crystal  space group  case  method  calculated band gap [eV]  lab value
orthorhombic MoWSe<sub>4</sub>  Cmc2<sub>1</sub>, no. 36  -  HSE06 hybrid DFT  1.89  Mo0.5W0.5Se2 (monolayer, P63/mmc): optical gap 1.65 eV (monolayer, 12 K, photoluminescence)
monoclinic AlY<sub>2</sub>LuO<sub>6</sub>  P2<sub>1</sub>/c, no. 14  -  r2SCAN meta-GGA  5.31  -
monoclinic W<sub>35</sub>C<sub>36</sub>  Cm, no. 8  -  r2SCAN meta-GGA  0.00  -
tetragonal Zr<sub>2</sub>N<sub>2</sub>Po  P4<sub>2</sub>/nmc, no. 137  -  HSE06 hybrid DFT  0.86  -
monoclinic ZnLa<sub>3</sub>SrLiSb<sub>2</sub>O<sub>12</sub>  P2<sub>1</sub>, no. 4  -  HSE06 hybrid DFT  5.05  -
orthorhombic Ag<sub>2</sub>BaSiS<sub>4</sub>  I222, no. 23  -  DD-r2SCANH with spin-orbit coupling  2.43  Ag2BaSiS4 (I-42m): band gap 2.2 eV (powder, diffuse reflectance)
Bi3Sb2Br5F10  C2/m  -  HSE06 hybrid DFT  4.36  -
tetragonal Zn<sub>4</sub>Sb<sub>2</sub>Te<sub>3</sub>  I4<sub>1</sub>/amd, no. 141  -  HSE06 hybrid DFT  0.29  -
PbHfO3  R3c  -  HSE06 hybrid DFT  4.06  PbHfO3 (perovskite, Pbam): band gap 3.4 eV (optical measurement)
Sr7Ca2O9  P2/m  -  HSE06 hybrid DFT  4.85  -
MgTeO3  P6322  -  HSE06 hybrid DFT  4.47  -
Li4Bi3SbSe8  R-3m  -  r2SCAN meta-GGA  1.60  -
orthorhombic Cs<sub>2</sub>SiP<sub>2</sub>  Ibam, no. 72  start: r²SCAN  GW (G0W0 from r2SCAN)  2.58  -
Al₂BiAs  I4̄2d  -  DD-r2SCANH with spin-orbit coupling  1.26  -
tetragonal In<sub>2</sub>ZnCsAs<sub>3</sub>  P4<sub>2</sub>/mmc, no. 131  -  HSE06 hybrid DFT  0.46  -
Pd2(SeO3)(TeO3)  Pm  -  HSE06 hybrid DFT  2.45  -
half-Heusler HfNiSn  F-43m  -  HSE06 hybrid DFT  0.46  band gap 0.22 eV (half-Heusler, approximate, undoped)
tetragonal Sn<sub>4</sub>PbO<sub>10</sub>  P4<sub>2</sub>/mnm, no. 136  -  HSE06 hybrid DFT  2.14  -
cubic NiScAs  F-43m, no. 216  -  HSE06 hybrid DFT  0.71  -
Cs2B12H12  Fm-3  -  HSE06 hybrid DFT  6.47  -
monoclinic AlIn<sub>7</sub>Zn<sub>8</sub>S<sub>16</sub>Cl<sub>8</sub>  P2, no. 3  -  HSE06 hybrid DFT  2.90  -
Ba2Cu3CoS4  C222  -  DFT (PBEsol)  0.00  -
tetragonal ZnCaAsF  P4/nmm, no. 129  -  HSE06 hybrid DFT  1.94  -
triclinic RhAgO<sub>3</sub>  P-1, no. 2  -  r2SCANh  0.42  -